Calculations on a two-dimensional crystal of VTe<sub>2</sub> (lattice parameters set to TaTe<sub>2</sub> values) with PBE yield a largest spin moment on one atom of 1.213 μB. With PBE, we obtain for HfVP [#62] a largest spin moment on one atom of 0.000 μB. Calculations on K<sub>2</sub>ReCl<sub>3</sub>Br<sub>3</sub> [#160] (sheared by +4.5% between the [0001] and [1-100] axes) with PBE yield a largest spin moment on one atom of 2.203 μB, an energy relative to the unstrained cell of 1.131 meV/atom and a shear stress of 0.274 GPa. Calculations on PbVAlO<sub>4</sub> [#64] with PBE+U yield a largest spin moment on one atom of 1.890 μB. Calculations on Ru2Co2Cu3Al7 [P4mm] (at 9 GPa) with PBE (remark: doubtful) yield a largest spin moment on one atom of 0.000 μB. With PBE, we obtain for VSeO5 [Pnma] a largest spin moment on one atom of 0.767 μB. With r2SCAN, we obtain for Fe<sub>2</sub>Al<sub>2</sub>As<sub>2</sub>O<sub>9</sub> [#55] a largest spin moment on one atom of 4.130 μB. With PBE, we obtain for Li<sub>2</sub>Cu<sub>3</sub>F<sub>6</sub> [#12] a largest spin moment on one atom of 0.407 μB. With PBEsol, we obtain for BaSrIrO<sub>4</sub> [#107] (remark: doubtful) a largest spin moment on one atom of 0.089 μB. Calculations on MnO [#166] with PBE yield a largest spin moment on one atom of 4.367 μB. When MnO (R-3m) is measured, the ordered moment is 4.7 μB (NaCl type, rhombohedrally distorted, for Mn). Calculations on Na<sub>3</sub>Mn<sub>2</sub>TaO<sub>6</sub> [#70] with r2SCAN yield a largest spin moment on one atom of 4.510 μB. With PBEsol, we obtain for calcite-type CoCO<sub>3</sub> (under uniaxial strain of +3% in the [0001] direction) a largest spin moment on one atom of 2.502 μB. Calculations on ilmenite-type MnGeO3 [R-3] (-2% uniaxial strain along [0001]) with PBEsol yield a largest spin moment on one atom of 4.278 μB, an energy relative to the unstrained cell of 2.619 meV/atom and a uniaxial stress, positive in tension of -3.793 GPa. Experimentally, unstrained MnGeO3 (R-3) has an ordered moment of 4.6 μB (for Mn, 4.2 K, time-of-flight neutron powder diffraction). With PBE+U, we obtain for Fe<sub>4</sub>B<sub>6</sub>O<sub>15</sub> [#146] a largest spin moment on one atom of 4.340 μB. Calculations on FeZnSb<sub>4</sub> [#14] with PBE yield a largest spin moment on one atom of 2.750 μB. With r2SCAN, we obtain for a sheet of TiBr3 (on the lattice of TiCl3) a largest spin moment on one atom of 0.883 μB. With LDA, we obtain for Sb<sub>2</sub>RuAlO<sub>6</sub> [#12] (under 12 GPa pressure) (remark: doubtful) a largest spin moment on one atom of 0.001 μB. With r2SCAN, we obtain for Cs<sub>2</sub>RbCr<sub>2</sub>F<sub>9</sub> [#194] a largest spin moment on one atom of 2.840 μB. Calculations on Ca<sub>2</sub>TiMnO<sub>6</sub> [#123] with PBE (remark: not the ground state) yield a largest spin moment on one atom of 2.560 μB. Calculations on HfTiV<sub>2</sub>O<sub>8</sub> [#6] with PBE yield a largest spin moment on one atom of 1.016 μB. Calculations on HfVO<sub>4</sub> [#115] (under 3 GPa pressure) with PBEsol yield a largest spin moment on one atom of 0.857 μB. Calculations on MnGeS<sub>2</sub> [#12] (-1% (001) biaxial strain) with LDA+U yield a largest spin moment on one atom of 4.372 μB. With rev-vdW-DF2, we obtain for InCrBr<sub>3</sub> [#14] (-0.5% (001) biaxial strain) a largest spin moment on one atom of 3.642 μB, an energy relative to the unstrained cell of 0.136 meV/atom and a mean in-plane stress, positive in tension of -0.120 GPa. With PBE+U, we obtain for SrMo<sub>2</sub>Cr<sub>2</sub>O<sub>9</sub> [#139] a largest spin moment on one atom of 3.410 μB.